First-principles data

We ran r²SCAN0 on lithium barium fluoride (LiBaF₃) (Pm-3m) and found that its calculated Eg^dir is 10.00 eV, its crystallographic density Dx is 5.37 g/cm3 and its energy above the lowest-energy combination of other phases is -17 meV/atom. In the lab, it shows an optical gap of 10.08 eV (single crystal, VUV absorption edge) and a density of 5.2 g/cm³. When tetragonal yttrium oxychloride is calculated with DFT-PBE, the calculated Eg^dir is 5.13 eV. When MgBe₂Cl₆ (Fdd2) is calculated with DFT-PBE, the calculated Eg^dir is 5.59 eV. We ran hybrid DFT (HSE06) on CdGe2P2 (P1) and found that its calculated Eg^dir is 1.18 eV. When delafossite AgLuO₂ is calculated with hybrid DFT (HSE06), the calculated Eg^dir is 4.37 eV and the crystallographic density Dx is 8.26 g/cm3. When TlAu3S2 (R-3m) is calculated with hybrid DFT (HSE06), the calculated Eg^dir is 1.94 eV. We ran hybrid DFT (HSE06) on BaAl₂Te₄ (Ama2) and found that its calculated Eg^dir is 2.61 eV. When Na2MnO2 (P-1) is calculated with DFT (r2SCAN), the calculated Eg^dir is 0.85 eV. When trirutile iron tellurate is calculated with DFT-PBE, the calculated Eg^dir is 0.55 eV. We ran DFT (r2SCAN) on Pb₂GaOsO₆ (C2/m) and found that its calculated Eg^dir is 1.32 eV. When ordered In₀.₂Al₀.₈P (I-4) is calculated with hybrid DFT (HSE06), the calculated Eg^dir is 2.78 eV. When ordered In₀.₅Ga₀.₅N (I-42d) is calculated with hybrid DFT (HSE06), the calculated Eg^dir is 1.50 eV. As measured, In0.5Ga0.5N (alloy, wurtzite, P63mc) has a band gap of 1.75 eV (film, 295 K, optical absorption). We ran hybrid DFT (HSE06) on Te2SO7 (Pmn21) and found that its calculated Eg^dir is 4.98 eV. We ran hybrid DFT (HSE06) on thallium periodate (TlIO₄) (I4₁/a) and found that its calculated Eg^dir is 3.34 eV. We ran hybrid DFT (HSE06) on Tl2AgBSe4 (P-1) and found that its calculated Eg^dir is 0.66 eV. When MnSbF₈ (C2/m) is calculated with r²SCAN+U+rVV10, the calculated Eg^dir is 2.91 eV. We ran hybrid DFT (HSE06) on HfZr₂Ir₃Sb₃ (P3m1) and found that its calculated Eg^dir is 2.15 eV. We ran hybrid DFT (HSE06) on Rb₂HgSiTe₄ (I-42m) and found that its calculated Eg^dir is 1.90 eV, its crystallographic density Dx is 5.19 g/cm3 and its energy above the lowest-energy combination of other phases is 7 meV/atom. When La₂MoO₆ (I4₁/acd) is calculated with DFT (r2SCAN), the calculated Eg^dir is 3.17 eV. Experimentally, it has an optical gap of 3.65 eV (at an unstated temperature, by reflection spectroscopy, on a powder). When Al₂Si₃O₈(OH)₂·H₂O (P1) (spin-paired calculation) is calculated with r²SCAN+D4, the calculated Eg^dir is 5.99 eV. We ran r²SCAN+rVV10 on RbBiZrS₄ (P2/m) and found that its calculated Eg^dir is 1.55 eV. We ran hybrid DFT (HSE06) on tellurium disulfide (TeS₂) (P-3m1) and found that its calculated Eg^dir is 0.83 eV. We ran hybrid DFT (HSE06) on TaNSe (P3m1) and found that its calculated Eg^dir is 1.25 eV. We ran r²SCAN0 on scandium metaphosphate (ScP₃O₉) (P-6c2) and found that its calculated Eg^dir is 8.38 eV and its crystallographic density Dx is 2.40 g/cm3. Experiment gives ScP3O9 (I-43d) a density of 2.53 g/cm³ (calculated from X-ray cell).